Computed values

When half-Heusler YPdSb is calculated with r2SCAN, the lowest optical phonon at the zone centre (negative if imaginary) is 142.0 cm⁻¹, the mean lattice thermal conductivity at 300 K is 7.057 W/(m K) and the mean lattice thermal conductivity at 300 K with a single isotope of each element is 7.227 W/(m K). As measured, it has a thermal conductivity of 2.4 W/(m K) (300 K, lattice part). We ran SG4 on K6O2S (P-31m) (under 3 GPa) and found that its lowest optical phonon at the zone centre (negative if imaginary) is -49.97 cm⁻¹. We ran rVV10 on Mg2CuZnO4 (Pmm2) and found that its lowest optical phonon at the zone centre (negative if imaginary) is 18.16 cm⁻¹. When MoPt2-type VPt2 (Immm) (+2% biaxial strain in the (001) plane) is calculated with WC, the lowest optical phonon at the zone centre (negative if imaginary) is 99.65 cm⁻¹. When TiCuZnSn (Pmmm) is calculated with r2SCAN, the lowest optical phonon at the zone centre (negative if imaginary) is 82.56 cm⁻¹. When TaGe (I4_1md) is calculated with r2SCAN, the lowest optical phonon at the zone centre (negative if imaginary) is 91.36 cm⁻¹. We ran PBEsol on Cr2Ta2C3 (C2/m) (+3% biaxial (010) strain at constant perpendicular cell length) and found that its lowest optical phonon at the zone centre (negative if imaginary) is 120.7 cm⁻¹. We ran PBEsol on PtNi2Si4 (R-3m) (under 3 GPa) and found that its lowest optical phonon at the zone centre (negative if imaginary) is 76.59 cm⁻¹. When InFeVBr6 (P312) is calculated with PBEsol (remark: not the ground state), the lowest optical phonon at the zone centre (negative if imaginary) is 39.68 cm⁻¹. When Lu2Mn3NiGe4 (C222) is calculated with MACE-MPA-0 (machine-learned potential), the lowest optical phonon at the zone centre (negative if imaginary) is 62.66 cm⁻¹. When Cd6S5Se (Pmm2) is calculated with PET-MAD-S 1.6 (machine-learned potential), the lowest optical phonon at the zone centre (negative if imaginary) is 30.05 cm⁻¹, the mean lattice thermal conductivity at 300 K is 7.059 W/(m K) and the mean lattice thermal conductivity at 300 K with a single isotope of each element is 7.281 W/(m K). When MgPbF6 (R-3) is calculated with HSE06, the lowest optical phonon at the zone centre (negative if imaginary) is 83.17 cm⁻¹.